DFT results

crystal	symmetry	case	method	remark	ionization potential (IP) [eV]	experimental value
Y3C2I(11-20) surface	P-3m1	5.6 Å film	r2SCAN	-	2.91	-
3R-MoS2	-	2D sheet, 3 layers	LDA	doubtful	5.25	MoS2 (2H monolayer, P63/mmc): ionisation energy = 6.02 eV (monolayer, UPS)
3R-WS2	R3m	sheet, 1 layer	r²SCAN+rVV10	-	5.89	WS2 (R3m): ionisation energy = 5.74 eV (film, 1 layer)
InAlSb2	I-42d	(110) surface, 6.7 Å film	HSE06@PBE	-	5.03	-